DFT results

## Hf4GaGe (space group I422)
DFT (r2SCAN) results
density: 12.22 g/cm³
energy above competing phases: -15 meV/atom
cohesive energy: 5.97 eV/atom
states at Fermi level: 0.56 per eV per atom

## Ag5Se6Sr2Y (space group C2/m, monoclinic)
DFT (r2SCAN) results
density: 6.14 g/cm³
energy above competing phases: 6 meV/atom
cohesive energy: 3.80 eV/atom

## AsBrSr (space group P4/nmm, tetragonal)
r²SCAN+rVV10 results
density: 5.07 g/cm³
energy above competing phases: 62 meV/atom
cohesive energy: 3.81 eV/atom
states at Fermi level: 0.21 per eV per atom

## La3OZn (space group Imma, orthorhombic)
r²SCAN+rVV10 results
density: 6.65 g/cm³
energy above competing phases: 14 meV/atom
cohesive energy: 4.81 eV/atom
states at Fermi level: 0.63 per eV per atom

## As3Ba5 (space group P6_3/mcm, hexagonal)
DFT (r2SCAN) results
density: 5.01 g/cm³
energy above competing phases: -2 meV/atom
cohesive energy: 3.62 eV/atom

## Al4Rh3 (space group R-3m, rhombohedral)
r²SCAN+D4 results
density: 6.83 g/cm³
energy above competing phases: 75 meV/atom
states at Fermi level: 0.47 per eV per atom

## EuGd2Se4 (space group I-42d, tetragonal)
DFT (r2SCAN) results
density: 7.44 g/cm³
energy above competing phases: 23 meV/atom
cohesive energy: 5.09 eV/atom

## Co2O3 (space group Pbcn, orthorhombic)
DFT (r2SCAN) results
density: 6.76 g/cm³
energy above competing phases: 43 meV/atom
cohesive energy: 4.88 eV/atom
experimental value: Co2O3 (phase not stated): density = 5.18 g/cm³ (288 to 298 K)

## BaCdO2 (space group Pnma, orthorhombic)
DFT (r2SCAN) results
density: 6.91 g/cm³
energy above competing phases: -23 meV/atom
cohesive energy: 4.24 eV/atom

## ilmenite O3SnZn
DFT (r2SCAN) results
density: 6.76 g/cm³
energy above competing phases: 55 meV/atom
cohesive energy: 4.37 eV/atom

## CdMgSSe (space group P3m1, trigonal)
DFT (r2SCAN) results
density: 4.00 g/cm³
energy above competing phases: 52 meV/atom
cohesive energy: 3.23 eV/atom

## Bi3Dy4Te (space group I4/mmm, tetragonal)
r²SCAN+rVV10 results
density: 9.61 g/cm³
energy above competing phases: -3 meV/atom
states at Fermi level: 0.24 per eV per atom

## Nb7O9Sr (space group P4/mmm, tetragonal)
DFT (r2SCAN) results
density: 6.77 g/cm³
energy above competing phases: -2 meV/atom
cohesive energy: 6.76 eV/atom
states at Fermi level: 0.23 per eV per atom

## Ga4HgP4Se (space group R3m, rhombohedral)
r²SCAN+rVV10 results
density: 5.28 g/cm³
energy above competing phases: 29 meV/atom
cohesive energy: 3.41 eV/atom

## S3Sr (space group Aea2, orthorhombic)
rev-vdW-DF2 results
density: 3.12 g/cm³
energy above competing phases: 22 meV/atom

## zinc-blende AlP
DFT (r2SCAN) results
density: 2.34 g/cm³
energy above competing phases: -587 meV/atom
cohesive energy: 4.23 eV/atom
experimental value: density = 2.4 g/cm³ (cubic, 300 K), cohesive energy = 4.31 eV per atom (with the zero-point energy taken out)